{"formula": "CaIn2Bi", "sg": "P4/mmm", "xc": "LAK", "enthalpy of formation [eV atom⁻¹]": -0.35}
{"formula": "Ta5 W3", "sg": "P4/mmm", "xc": "RPA@r2SCAN", "enthalpy of formation [eV atom⁻¹]": -0.06}
{"formula": "LiLa2RuO6", "sg": "P21/c", "case": "-1.2% biaxial strain in the (001) plane", "xc": "hybrid DFT (HSE06)", "largest single-site spin moment (m_max) [μB]": 2.119, "median optical transition energy [eV]": 8.462, "lab value": "unstrained LiLa2RuO6 (P21/c): ordered moment = 2.2 μB (for Ru, give or take 0.2, by neutron diffraction)"}
{"formula": "Al1 Pd7", "sg": "Fm-3m", "xc": "GFN1-xTB (tight binding)", "bulk modulus B [GPa]": 141}
{"formula": "2H delafossite YCuO2", "case": "under biaxial strain of -3% in the (0001) plane", "xc": "DFT-PBEsol", "median optical transition energy [eV]": 6.207, "E(ε) − E(0) [meV atom⁻¹]": 17.97, "direction-averaged in-plane stress σip (positive for tension) [GPa]": -6.392}
{"formula": "SiH3Br", "sg": "Cmc21", "xc": "HSEsol", "effective mass of electrons [m₀]": 0.64}
{"formula": "KCdCO3F", "sg": "P-6m2", "case": "at 6 GPa", "xc": "DFT (r2SCAN)", "relative volume variation [%]": -6.890}
{"formula": "Cu4 Ga2 Nb1 Sc1", "sg": "P4/mmm", "xc": "rMS-RPBEl", "electronic DOS in a window of about ±0.2 eV centered on the Fermi energy [states/eV per atom]": 0.644}
{"formula": "Br1 Cl1 Sc2 Te2", "sg": "Cm", "xc": "HSE06+D3", "volume [Å3/atom]": 34.9}
{"formula": "Nb2 Ni1 Ta8", "sg": "C2/m", "xc": "DFT (LDA)", "calculated energy gap [eV]": 0.00}
{"formula": "Co1 La1 Mn1 P2", "sg": "F222", "xc": "DFT-PBEsol", "density ρ [g/cm3]": 6.759, "nearest-neighbor distance averaged over all atoms [Å]": 2.372, "a [Å]": 5.350, "b-axis lattice constant [Å]": 10.82, "c [Å]": 16.03, "avg. NN distance at the Co site (4 neighbors) [Å]": 2.199}
{"formula": "Pb1 Sn2 Te3", "sg": "C2/c", "xc": "CHGNet 0.3.0 (machine-learned potential)", "volume [Å3/atom]": 33.7}
{"formula": "Ti2NbAl", "sg": "P4/mmm", "case": "on the lattice of Ti2MoAl", "xc": "DFT-PBEsol", "Debye temperature ΘD from the average sound velocity [K]": 435.0}
{"formula": "Ag1 Ti2", "sg": "I4/mmm", "case": "uniaxially strained by +1.5% along [100], zero transverse strain", "xc": "EAM (force field)", "E(ε) − E(0) [meV atom⁻¹]": 1.960, "uniaxial stress (+ tensile, − compressive) [GPa]": 2.140}
{"formula": "LiH4PCO3", "sg": "P21/c", "case": "-1.2% uniaxial strain along [010]", "xc": "r2SCAN+D3(BJ)", "volume [Å3/atom]": 9.6, "lab value": "unstrained LiH4PCO3 (P21/c): volume = 9.95 Å³/atom (85 K, diffraction)"}
{"formula": "MgGe2ZnO4", "sg": "Pmm2", "xc": "hybrid DFT (HSE06)", "calculated energy gap [eV]": 0.83}
{"formula": "Mg2 Ni2 Si3", "sg": "C2/m", "xc": "DFT (r2SCAN)", "volume [Å3/atom]": 13.9}
{"formula": "C16H8F6O6S2", "sg": "P-1", "case": "at 3 GPa", "xc": "mTASK", "calculated direct gap Eg,dir [eV]": 2.352}
{"formula": "MgAgHg2Te4", "sg": "Ama2", "xc": "vdW-DF-cx", "remark": "doubtful: it includes the strain energy of another functional's geometry", "enthalpy of formation [eV atom⁻¹]": -0.17}
{"formula": "Ca2Ir4InSi3", "sg": "P-4m2", "xc": "SevenNet-l3i5 (machine-learned potential)", "bulk modulus B [GPa]": 142}
{"formula": "D019 Fe3Ga", "xc": "DFT-PBEsol", "electronic DOS in a window of about ±0.2 eV centered on the Fermi energy [states/eV per atom]": 0.759, "spin polarisation in the vicinity of the Fermi level [%]": 8.75, "largest single-site spin moment (m_max) [μB]": 2.145, "magnetocrystalline anisotropy energy (positive for an easy axis) [meV atom⁻¹]": -0.157, "MCA energy density (+ easy axis, − easy plane) [MJ/m³]": -2.173, "orbital magnetic moment of the most magnetic element [μB]": 0.051, "lab value": "Fe3Ga (Fm-3m): ordered moment = 1.5 μB (for Fe, 298 K, site A)"}
{"formula": "Ge1 O4 Ti1", "sg": "P2_1/c", "xc": "DFT (r2SCAN)", "volume [Å3/atom]": 9.9}
{"formula": "Bi4P3Se", "sg": "Pm", "xc": "DFT-PBEsol", "density ρ [g/cm3]": 8.251, "nearest-neighbor distance averaged over all atoms [Å]": 2.787, "a [Å]": 7.125, "b-axis lattice constant [Å]": 4.023, "c [Å]": 7.435, "interaxial angle β in the conventional cell [°]": 107.9}
{"formula": "Ag2 Mg1 Se4 Te1", "sg": "Cmmm", "xc": "WC", "remark": "doubtful: it includes the strain energy of another functional's geometry", "E_rel (reference: Imma ordering, 46% unlike pairs) [meV atom⁻¹]": 99.87}
{"formula": "Bi1 Br6 K1 Mg1", "sg": "P312", "case": "at 3 GPa", "xc": "hybrid DFT (HSE06)", "calculated energy gap [eV]": 4.26}
{"formula": "Cd5S3Te2", "sg": "Imm2", "case": "+1.5% biaxial strain in the (010) plane", "xc": "DFT (r2SCAN)", "direction-averaged in-plane stress σip (positive for tension) [GPa]": 1.177}
{"formula": "WMo2S5Te", "sg": "P3m1", "xc": "rev-vdW-DF2", "a [Å]": 3.228, "c [Å]": 18.86, "density ρ [g/cm3]": 6.473, "nearest-neighbor distance averaged over all atoms [Å]": 2.452}
{"formula": "In2 P1 Sr4", "sg": "I4_1/amd", "xc": "MACE-MPA-0 (machine-learned potential)", "enthalpy of formation [eV atom⁻¹]": -0.50}
{"formula": "Ag1 Al2 Cu1 S3 Te1", "sg": "Cm", "xc": "DFT-PBEsol", "volume [Å3/atom]": 21.2}
{"formula": "InGe3O6H3", "sg": "R3m", "xc": "DFT (r2SCAN)", "effective mass of electrons [m₀]": 1.27}
{"formula": "Ru2 Y3 Zn4", "sg": "C2/m", "case": "under biaxial strain of +1% in the (001) plane", "xc": "DFT (r2SCAN)", "calculated energy gap [eV]": 0.00}
{"formula": "zinc-blende magnesium telluride", "case": "at 3 GPa", "xc": "DFT (r2SCAN)", "harmonic mean of the directional hole effective masses [m₀]": 0.455}